First-principles data

With PBE0@PBE, we obtain for the zinc-blende cadmium(II) telluride(110) surface (20.6 Å thick layer) an E_vac − E_VBM of 6.03 eV. Measurements on it find an ionisation energy of 5.78 eV ((110) face).

Calculations on the hcp metallic lead(0001) surface (14.6 Å thick layer) with DFT (PBE) yield an electronic density of states near the Fermi level (within about 0.2 eV) of 0.654 states/eV per atom.

With DFT (PBEsol), we obtain for rock-salt zirconium mononitride (Fm3̄m, no. 225) an electronic density of states near the Fermi level (within about 0.4 eV) of 0.324 states/eV per atom.

Calculations on a nanosheet of monoclinic BiSbSeTe₂ (P2₁/m, no. 11) (thickness 1 layer) with r2SCAN+D3(BJ) yield a mean nearest-neighbour distance of 2.963 Å, a geometric thickness (center to center of the outermost atoms) of 7.167 Å, a lattice constant a of 4.234 Å and a unit-cell parameter b of 7.352 Å.

Calculations on the neutral sulfur vacancy (next to 3 Cd and 1 Hg) in trigonal cadmium mercury zinc sulfide CdHgZnS₃ (P3m1, no. 156) (24-atom supercell, +2% in-plane biaxial strain, (0001)-oriented in the ordered crystal's frame) with WC yield a computed max. energy gap near EF of 0.983 eV and a computed energy gap between occupied and unoccupied states of 0.983 eV.

Calculations on ScAu3 (P63/mmc) with PET-OMat-S (machine-learned potential) yield a formation enthalpy of -0.61 eV atom⁻¹.

Calculations on orthorhombic Ag₃Sn with optB88-vdW yield an average volume per atom of 19.6 Å3/atom. In the lab, Ag3Sn (Pmmn) shows a volume of 18.49 Å³/atom (diffraction).

With DFT (PBE), we obtain for the (11-20) surface of TiTaNbC3 (P3m1) (6.2 Å film) (remark: doubtful: it includes the strain energy of another functional's geometry) a surface energy per unit area of 3.46 J m-2.

With DFT (PBE), we obtain for neutral carbon in an interstitial position in trigonal tungsten ruthenium nitride WRuN₂ (P3m1, no. 156) (32-site supercell) a maximum host-atom displacement Δr_max of 0.524 Å.

Calculations on TiAl3 (C2/m) with DFT (LDA) yield an electronic density of states near the Fermi level (within about 0.4 eV) of 0.594 states/eV per atom.

With DFT (LDA), we obtain for the neutral germanium vacancy (site 4 of 13) in rhombohedral Ge₁₃Si (R3m, no. 160) (42-atom supercell, Ge-rich conditions) (remark: doubtful: it includes the strain energy of another functional's geometry) a formation energy of 2.49 eV.

Calculations on trigonal NbSi₂C₃ (P3m1, no. 156) with DFT (LDA) yield a lattice constant a of 3.141 Å and a unit-cell parameter c of 16.02 Å.

With DFT (PBEsol), we obtain for tetragonal tin(IV) sulfide (SnS₂) (I4̄2d, no. 122) a lattice constant a of 5.744 Å, a unit-cell parameter c of 10.02 Å, a mass per unit volume of 3.675 g/cm^3, a mean nearest-neighbour distance of 2.411 Å and a minimum distance between any two atoms of 2.411 Å. Experiment gives SnS2 (P-3m1) a density of 4.6 g/cm³ (specific gravity relative to water).

With DFT (LDA), we obtain for the cotunnite-type calcium difluoride(001) surface (7.0 Å thick layer) (remark: doubtful: it includes the strain energy of another functional's geometry) a surface energy per unit area of 0.65 J m-2. Experiment gives CaF2 (Fm-3m) a surface energy of 0.45 J/m² (298 K).

With DFT (PBEsol), we obtain for the trigonal tin platinum telluride Sn₃PtTe₈(101̄0) surface (P3̄m1, no. 164) (11.1 Å thick layer) (remark: doubtful: it includes the strain energy of another functional's geometry) a surface energy per unit area of 0.46 J m-2.

Calculations on TiVSi2 (Cmmm) with DFT (PBEsol) yield an electronic density of states near the Fermi level (within about 0.2 eV) of 0.631 states/eV per atom, a GH of 67.46 GPa and a VRH Young's modulus of 177.5 GPa.

Calculations on a nanosheet of hexagonal MoSeTe (P6₃mc, no. 186) (number of layers: 3) with rev-vdW-DF2 yield a computed Eg of 0.22 eV.

Calculations on inverse perovskite Ba₃PbO with revPBE+D3(BJ) yield an average volume per atom of 33.8 Å3/atom. As measured, it has a volume of 32.54 Å³/atom (diffraction).

With HSE06@PBE, we obtain for the (100) surface of monoclinic GaAlO3 (C2/m) (5.9 Å film) a computed min. direct gap of 5.033 eV. Measurements on GaAlO3 (alloy, R-3c) find a band gap of 6.45 eV (film, XPS energy-loss onset).

With DFT (PBEsol), we obtain for TiW4 (R-3m) a computed Eg of 0.00 eV.

With DFT (PBEsol), we obtain for the tetragonal SnSiO₄(100) surface (P4̄2₁m, no. 113) (6.8 Å thick layer) (remark: doubtful: it includes the strain energy of another functional's geometry) a surface energy per unit area of 1.32 J m-2.

With DFT (LDA), we obtain for the marcasite iron ditelluride(001) surface (Pnnm, no. 58) (9.7 Å thick layer) a work function φ of 5.05 eV.

Calculations on rhombohedral yttrium scandium aluminum oxide YSc₂AlO₆ (R3, no. 146) with DFT (LDA) yield a GH of 83.32 GPa, a VRH Young's modulus of 218.9 GPa, an elastic stiffness coefficient c11 of 338.6 GPa, an elastic stiffness coefficient c12 of 170.0 GPa, an elastic stiffness coefficient c13 of 126.1 GPa and an elastic stiffness coefficient c33 of 264.5 GPa.

Calculations on a thin film exposing the (110) face of titania (TiO₂) (thickness ~10 Å, S replacing the outermost O atoms) with DFT (PBE) yield an electronic density of states near the Fermi level (within about 0.2 eV) of 0.153 states/eV per atom, a spin polarisation of the electronic states near the Fermi level of 33.06 % and a maximum atom-resolved spin moment of 0.315 Bohr magnetons.

Calculations on rhombohedral indium gallium zinc oxide (InGaZnO₄) (R3m, no. 160) with DFT (PBE) yield a computed max. energy gap near EF of 1.248 eV and a computed energy gap between occupied and unoccupied states of 1.248 eV. When InGaZnO4 (R-3m) is measured, the band gap is 3.5 eV (single crystal).

Calculations on a nanosheet of 2H-tantalum(IV) sulfide (P6₃/mmc, no. 194) (thickness 1 layer) with vdW-DF-C09 yield an energy of cleavage of 0.54 J m-2.

With DFT (PBE), we obtain for orthorhombic Ge₃Si₁₁ (Imm2, no. 44) a computed max. energy gap near EF of 0.477 eV and a computed energy gap between occupied and unoccupied states of 0.477 eV.

With MACE-MPA-0 (machine-learned potential), we obtain for the marcasite-type iron diselenide(100) surface (Pnnm, no. 58) (7.1 Å thick layer) a surface energy per unit area of 1.16 J m-2.

Calculations on the Zr₂AlN MAX phase(101̄0) surface (5.6 Å thick layer) with DFT (PBEsol) yield a work function φ of 4.10 eV.

Calculations on ε-tantalum mononitride (P6̄2m, no. 189) with DFT (LDA) yield a formation enthalpy of -1.81 eV atom⁻¹. In experiments on TaN (phase not stated), the formation enthalpy is -252 kJ/mol (298 K).

With DFT (PBEsol), we obtain for the (10-11) surface of Au2In3Sn (R-3m) (8.0 Å film) a work function φ of 4.16 eV.

Calculations on Sb substituting for Sn in Ba2TiSnO6 (Fm-3m) (1 in 4) with r2SCAN+rVV10 (remark: doubtful) yield a net μ_spin per cell of 0.407 Bohr magnetons and a maximum atom-resolved spin moment of 0.108 Bohr magnetons.